Calculated properties

compound & symmetry & case & functional & remark & result & experiment \\
\hline
monoclinic SrCd$_{2}$F$_{6}$ & C2/m, No. 12 & - & SevenNet-0 (machine-learned potential) & - & B$_{0}$ 41 GPa & - \\
NbZn4 & R-3m & - & PET-OMat-S (machine-learned potential) & - & softest optical mode frequency at q = 0 (negative if unstable) 32.16 1/cm & - \\
triclinic C$_{32}$H$_{34}$N$_{2}$O$_{2}$Se$_{2}$ & P-1, No. 2 & - & rVV10 & - & directionally averaged hole effective mass (harmonic mean) 4.580 m_0; G$_{VRH}$ 4.61 GPa; E$_{Hill}$ 12.41 GPa; Hill-averaged Poisson ratio 0.345 & - \\
rhombohedral BaGa$_{2}$B$_{2}$Se$_{7}$ & R32, No. 155 & - & DFT-r2SCAN & - & formation energy -0.62 eV/atom & - \\
triclinic Cu$_{2}$ZnCdGa$_{2}$S$_{6}$ & P1, No. 1 & -1.2% biaxial strain in the (001) plane & DFT-r2SCAN & - & V/N 19.5 Å^3/atom & - \\
SnTe & I41md & - & DFT (LDA) & - & mean density of states in a window of roughly ±0.2 eV centred on E$_{F}$ 0.524 states/eV per atom; Fermi-surface average of v$_{F}$ 4.137 10⁵ m/s & - \\
tetragonal Pt$_{5}$InGe & P4/mmm, No. 123 & - & DFT-PBEsol & - & V/N 16.1 Å^3/atom & - \\
cubic NbCr$_{3}$C$_{4}$ & Pm-3m, No. 221 & -3% biaxial strain in the (001) plane, other dimensions held & DFT-PBEsol & - & ΔE vs. the undeformed cell 36.19 meV per atom; average in-plane stress (σ$_{xx}$ + σ$_{yy}$)/2 (tensile > 0) -24.33 GPa & - \\
rhombohedral ZrRh$_{4}$Ga$_{3}$ & R-3m, No. 166 & +2% biaxial strain in the (0001) plane, other dimensions held & WC & - & mean density of states in a window of roughly ±0.2 eV centred on E$_{F}$ 0.622 states/eV per atom & - \\
orthorhombic NiCu$_{2}$ & Cmcm, No. 63 & - & EAM (force field) & - & V/N 11.7 Å^3/atom & - \\
monoclinic C$_{5}$H$_{5}$BO$_{4}$ & P2$_{1}$/c, No. 14 & -2.4% biaxial strain in the (001) plane & r2SCAN+D3(BJ) & - & V/N 9.2 Å^3/atom & unstrained C5H5BO4 (P21/c): volume 9.85 Å³/atom (100 K, diffraction) \\
alpha-TeO$_{2}$ & P4$_{1}$2$_{1}$2, No. 92 & +2% uniaxial strain along [001], other dimensions held & TM & - & ΔE vs. the undeformed cell 1.480 meV per atom; uniaxial stress (tension positive) 1.937 GPa & - \\
InAlWSe6 & P-31c & - & DFT-r2SCAN & - & V/N 23.5 Å^3/atom & - \\
tetragonal ordered Sr$_{0.75}$Ca$_{0.25}$S & P4/mmm, No. 123 & - & DFT-r2SCAN & - & directionally averaged hole effective mass (harmonic mean) 0.555 m_0; G$_{VRH}$ 36.58 GPa; E$_{Hill}$ 89.58 GPa; elastic stiffness coefficient c$_{11}$ 100.1 GPa; elastic stiffness coefficient c$_{12}$ 42.46 GPa & - \\
trigonal Hf$_{2}$Sn$_{3}$Te$_{10}$ & P-3m1, No. 164 & +2% biaxial strain in the (0001) plane & DFT (LDA) & - & calculated band gap E$_{g}$ 0.00 eV & - \\
CaCu3Si2 & P63/mmc & - & SevenNet-0 (machine-learned potential) & - & total energy with respect to the P6/mmm structure -10.87 meV per atom & - \\
monoclinic Fe$_{7}$Ni$_{3}$ & C2/m, No. 12 & - & BEEF-vdW & doubtful: it includes the strain energy of another functional's geometry & formation energy 0.06 eV/atom & - \\
tetragonal Ba$_{2}$ZnF$_{6}$ & I4/mmm, No. 139 & -3% biaxial strain in the (110) plane, other dimensions held & DD-RSH-CAM & - & calculated smallest valence-to-conduction band gap at the same k-point 11.39 eV & - \\
triclinic C$_{6}$H$_{6}$AlIO$_{2}$ & P-1, No. 2 & - & r2SCAN+D3(BJ) & doubtful & directionally averaged hole effective mass (harmonic mean) 2.592 m_0 & - \\
orthorhombic CaCu$_{2}$SiSe$_{3}$Te & Ama2, No. 40 & - & DFT-PBEsol & - & conduction-band effective mass 0.15 m_0 & - \\
tetragonal Os$_{4}$FeGa$_{5}$ & P4/mmm, No. 123 & +1.6% biaxial strain in the (110) plane & DFT-PBEsol & - & magnetization M 0.12 Bohr magnetons per atom & - \\
Ni2B & I4/mcm & -0.5% uniaxial strain along [001] & DFT-r2SCAN & - & length of lattice vector a 4.936 Å; cell parameter along the c axis 4.193 Å; mass density 8.336 g/cc; mean nearest-neighbor separation 2.108 Å; minimum first-shell distance around Ni 2.113 Å; maximum first-shell bond length around nickel 2.677 Å & unstrained Ni2B (I4/mcm): a = 4.99 Å; unstrained Ni2B (tetragonal, I4/mcm): density 8.05 g/cm³ (theoretical density) \\
tetragonal VCoGe$_{2}$ & P4/nmm, No. 129 & - & DFT-PBEsol & - & elastic stiffness coefficient c$_{33}$ 252.7 GPa; elastic stiffness coefficient c$_{44}$ 99.08 GPa; Hill-averaged Poisson ratio 0.262; v$_{L}$ (polycrystal) 5.942 km/s; transverse wave speed c$_{T}$ in a polycrystalline solid 3.375 km/s; Debye temperature derived from elastic moduli 472.2 K & - \\
trigonal RbKPb$_{2}$Bi$_{2}$ & P3m1, No. 156 & - & MGGAC & - & directionally averaged hole effective mass (harmonic mean) 0.292 m_0 & - \\
monoclinic BaSr$_{2}$ZnTe$_{4}$ & P2/m, No. 10 & - & MACE-MPA-0 (machine-learned potential) & - & formation energy -1.25 eV/atom & - \\
orthorhombic Cs$_{4}$SrCaMg$_{2}$Bi$_{4}$ & Ama2, No. 40 & - & DFT-PBEsol & - & conduction-band effective mass 0.12 m_0 & - \\
orthorhombic TiRh$_{6}$Al$_{5}$ & Cmmm, No. 65 & - & PET-OMat-S (machine-learned potential) & - & softest optical mode frequency at q = 0 (negative if unstable) 125.7 1/cm & - \\
C10H4F3NO2S & P21/c & at 6 GPa & r2SCAN+D3(BJ) & without LO-TO splitting & highest Γ-point phonon frequency 3349 1/cm & - \\
tetragonal Ti$_{2}$Ag & I4/mmm, No. 139 & -0.75% uniaxial strain along [001] & MACE-MPA-0 (machine-learned potential) & - & ΔE vs. the undeformed cell 0.249 meV per atom; uniaxial stress (tension positive) -0.617 GPa & - \\
InSe & - & sheet, -0.8% uniaxial strain along a shortest lattice vector & DFT-r2SCAN & - & calculated band gap E$_{g}$ 1.99 eV & - \\
monoclinic ordered BeCl$_{1.5}$I$_{0.5}$ & Cm, No. 8 & - & GLLB-SC & - & conduction-band effective mass 0.63 m_0 & - \\
monoclinic Cs$_{4}$Li$_{3}$AgTi$_{2}$Te$_{8}$ & C2, No. 5 & - & B3LYP & - & calculated smallest valence-to-conduction band gap at the same k-point 2.664 eV & - \\